First-principles data

In experiments on K2Sn2S5 (C2/c), the band gap is 2.36 eV (monoclinic). According to LC-ωPBE, K2Sn2S5 (C2/c, No. 15) (using the r2SCAN-rVV10 relaxed structure) has a computed E_gap of 7.16 eV.
Measurements on CuCrO2 (R-3m) find a = 2.973, c = 17.086 Å (delafossite 3R, ceramic, 300 K, hexagonal setting, powder XRD). According to DFT-r2SCAN, CuCrO2 (R-3m) has a lattice parameter along the a axis of 2.959 Å and a c-axis lattice parameter of 17.124 Å.
As measured, FeCO3 (R-3c) has a shear modulus of 51 GPa (siderite, isotropic polycrystalline average), a Poisson's ratio of 0.32 (siderite, isotropic polycrystal average), a C11 of 229 GPa (by Brillouin spectroscopy), a C12 of 112 GPa (by Brillouin spectroscopy) and a C13 of 75 GPa (by Brillouin spectroscopy). As measured, FeCO3 (siderite, R-3c) has a Young's modulus of 125 GPa (film, 298 K, average, polycrystalline corrosion scale grown on carbon steel, Vickers micro-indentation). According to HSEsol, siderite (FeCO3) (R-3c) has a shear modulus (isotropic average) of 49.6 GPa, an isotropic Young's modulus of 132 GPa, an aggregate Poisson's ratio of 0.332, a c11 of 242 GPa, a c12 of 125 GPa and a c13 of 85.9 GPa.
As measured, La3CuGeSe7 (P63) has a = 10.725 Å (hexagonal). At the AM05 level, La3CuGeSe7 (P63, No. 173) shows a lattice parameter along the a axis of 10.665 Å and a c-axis lattice parameter of 6.100 Å.
As measured, ThC2 (C2/c) has a = 6.691, b = 4.231, c = 6.744 Å (monoclinic C2/c, powder, on the paper's own axes). According to OFR2, alpha-ThC2 (C2/c) has a lattice parameter along the a axis of 6.683 Å, a unit cell dimension b of 4.228 Å, a c-axis lattice parameter of 6.689 Å and a lattice angle β of 103.63 °.
As measured, CsCdAuS2 (orthorhombic) has a band gap of 3.06 eV. At the DFT-PBEsol level, CsCdAuS2 (Cmme, No. 67) shows a computed E_gap of 2.08 eV.
Experimentally, BaAg2SnS4 (I222) has a = 6.854, b = 7.127, c = 8.117 Å (diffraction, on the paper's own axes). At the optB88-vdW level, BaAg2SnS4 (I222, No. 23) shows a lattice parameter along the a axis of 6.886 Å, a unit cell dimension b of 7.255 Å and a c-axis lattice parameter of 8.133 Å.
Experiment gives GaP (F-43m) a = 5.45 Å (zincblende, table headed low temperature). According to DFT-r2SCAN, zinc-blende GaP (F-43m) has a lattice parameter along the a axis of 5.455 Å.
At the revPBE+D3 level, triclinic CuWO4 shows a c33 of 174 GPa, a c44 of 70.4 GPa and a c66 of 69.0 GPa.
According to r2SCAN0, BaLa2In2S7 (Pbam, No. 55) has a computed E_gap of 3.22 eV.
At the DFT-HSE06 level, K3NaSn3Se8 (P4/nbm, No. 125) shows a formation enthalpy of -0.87 eV per atom.
According to BLYP, EuGa2Se4 (Fddd, No. 70) (remark: in its own antiferromagnetic order) has a net magnetic moment μ of 0.00 μ_B/atom.